First-principles data

Compound; Space group; Method; Calculated band gap [eV]; measured
Ba(N3)F; P63/mmc; HSE06; 4.99; -
zinc molybdenum oxide (Zn2Mo3O8); P63mc; r²SCANh; 2.72; band gap 1.75 eV (polar hexagonal A2Mo3O8 (kamiokite type), single crystal, optical transmittance)
CuAl2Te3I; Cm; DD-r²SCANH with spin-orbit coupling; 2.21; -
HgVO3; P21/c; GW (G0W0 from r²SCAN); 3.31; -
TlGeBr3; R-3; HSE06; 4.03; -
Ba3AsN; Pnma; HSE06; 1.10; -
Sr2TaO3N; Immm; HSE06; 1.83; -
strontium cobalt oxide (SrCoO3); I4/mmm; HSE06; 0.00; -